First-principles data

Cs2Cd3Te4 (No. 72) by revPBE -> cell volume per atom 43.4 Å3/atom [lab value: volume 37.08 Å³/atom (diffraction)]